Calculated properties

Formula  Space group  System  Functional  Remark  Result  measured
ordered In0.5Ga0.5S0.5Se0.5  P3m1  nanosheet, 4 layers thick  PBE+D3(BJ)  doubtful  VBM depth below vacuum 5.64 eV  -
(110)-oriented CuSn4 surface  Ccce  11.1 Å thick film  PET-OMat-S (machine-learned potential)  -  surface energy γ 0.41 J/m^2  -
magnesium oxide  -  Sb dopant on a Mg site (SbMg), 1-in-16 replacement  DFT-LDA  doubtful: the moment doesn't fit the electron count, so bands are partly filled on this k-mesh  total magnetization of the cell 0.717 μ_B; largest on-site spin moment 0.219 μ_B  -
WPSb  Cmc21  -  r2SCAN+rVV10  -  DOS near E_F (about ±0.2 eV) 0.197 states/eV per atom  -
PtBiSb  R3  In dopant on a Bi site (InBi) (site 1 of 2), dopant: In, 12.5%  r²SCAN  -  DOS near E_F (about ±0.4 eV) 0.329 states/eV per atom  -
K2TaNbO6  P4/mmm  neutral H interstitial, 30-atom cell, from the pure elements  GGA-PBE  doubtful: it includes the strain energy of another functional's geometry  formation energy 3.40 eV  -
SiGe  C2/c  Sb substituting for Si, 1 in 16  GGA-PBE  -  a 8.014 Å; b 7.992 Å; c 6.913 Å; avg. dopant–NN distance (4 neighbors) 2.630 Å; per-atom volume change ΔV/V_0 2.485 %  -
TlTaS3  Pnma  (010) surface, 3.5 Å film  GGA-PBE  -  electron affinity χ 5.12 eV  -
ordered AlP0.5As0.5  R3m  biaxially strained by +4.5% in the (0001) plane ({111} in cubic notation)  GGA-PBEsol  -  calculated widest gap in the density of states around E_F 1.115 eV; calculated gap between the highest occupied and lowest unoccupied levels 1.115 eV  -
(100)-oriented La2NiS4 surface  I4/mmm  4.7 Å thick film  GGA-PBE  -  work function φ 5.21 eV  -
NbWTe4  -  P substituting for Te (next to 1 Nb and 2 W) in a sheet, under +3% of biaxial strain in its plane, 1 in 24  GGA-PBE  doubtful  work function φ 4.82 eV  -
(010)-oriented ordered Ta0.5Nb0.5As0.5P0.5 surface  Imm2  6.8 Å thick film  revPBE  -  work function φ 4.66 eV  -
ilmenite-type lithium niobate  R-3  -  GGA-PBE  -  volume per atom 11.4 Å3/atom  volume = 11.26 Å³/atom (diffraction)
(110)-oriented AgCu surface  P4/nmm  5.9 Å thick film  DFT-LDA  doubtful: the k-mesh, or the interpolation on it, may be too coarse  DOS near E_F (about ±0.2 eV) 0.411 states/eV per atom  -
potassium chloride  -  Se dopant on a Cl site (SeCl), 1-in-16 replacement  GGA-PBE  -  total magnetization of the cell 1 μ_B  -
Pt3CoSi4  Cm  -  r²SCAN  -  calculated band gap 0.00 eV  -
(100)-oriented PdNi5 surface  C2/m  6.2 Å thick film  EAM (force field)  -  surface energy γ 1.72 J/m^2  -
LaB2O4Br  P-1  -  r²SCAN  -  directionally averaged hole effective mass (harmonic mean) 1.571 m0  -
(010)-oriented TiWAl4 surface  Amm2  7.6 Å thick film  GGA-PBEsol  -  work function φ 4.40 eV  -
(001)-oriented C49 titanium disilicide surface  -  5.4 Å thick film  GGA-PBEsol  -  work function φ 4.49 eV  TiSi2 (Fddd): work function = 3.95 eV
silicon nitride  -  slab cut parallel to the (0001) plane, around 7 angstroms thick, outermost nitrogen swapped out for antimony  DFT-LDA  -  VBM depth below vacuum 5.42 eV  -
TaNi3  Pmmn  (100) surface, 6.4 Å film  EAM (force field)  -  surface energy γ 2.04 J/m^2  -
ordered PbS0.5Se0.5  R-3m  neutral Se monovacancy (VSe), 28-atom simulation cell, with respect to the elemental phases  PET-OMat-S (machine-learned potential)  -  formation energy 2.23 eV  -
Sc3In2AlN6  C2/m  C dopant on a N site (CN) (next to 2 Al, 1 In and 3 Sc), dopant: C, 8.33%  DFT-LDA  -  a 16.43 Å; b 3.178 Å; c 5.350 Å; avg. dopant–NN distance (6 neighbors) 2.222 Å; per-atom volume change ΔV/V_0 0.921 %  -
ordered BiSbSe1.5Te1.5  -  neutral Te monovacancy (VTe) (next to 3 Sb) in a sheet, 20-atom supercell  GGA-PBE  doubtful  electron affinity χ 4.66 eV  -
HfO2  P42/nmc  (100) surface, 7.2 Å film  DFT-LDA  -  electron affinity χ 2.55 eV  HfO2 (phase not stated): electron affinity = 2.7 eV
(100)-oriented ordered Hf0.5Zr0.5Si surface  Pmn21  3.8 Å thick film  GGA-PBEsol  -  surface energy γ 2.14 J/m^2  -
(010)-oriented ordered Sn0.5Si0.5O2 surface  Cmmm  13.0 Å thick film  PBEsol+D3  -  calculated direct gap E_g,dir 1.431 eV  -
ordered In0.8Al0.2As  R3m  -  GGA-PBE  -  a 4.313 Å; c 52.80 Å  -
ordered Cd0.8Zn0.2S0.4Se0.6  Imm2  -  Stillinger-Weber (force field)  -  bulk modulus 61 GPa  -
ordered TiGe0.75Si1.25  C2  Sb dopant on a Ge site (SbGe) (site 2 of 3), 1-in-9 replacement  r²SCAN  -  DOS near E_F (about ±0.4 eV) 0.325 states/eV per atom  -
AgAlSeTe  Cc  -  GGA-PBE  -  minimum nearest-neighbour distance 2.440 Å  -